Crystal & Symmetry & System & measured & Functional & Volume per atom [Å3/atom] \\
\hline
α-GeTe & R3m & at 1 GPa & GeTe (Fm-3m) at ambient pressure: volume = 26.81 Å³/atom (diffraction) & MACE-MPA-0 (machine-learned potential) & 27.6 \\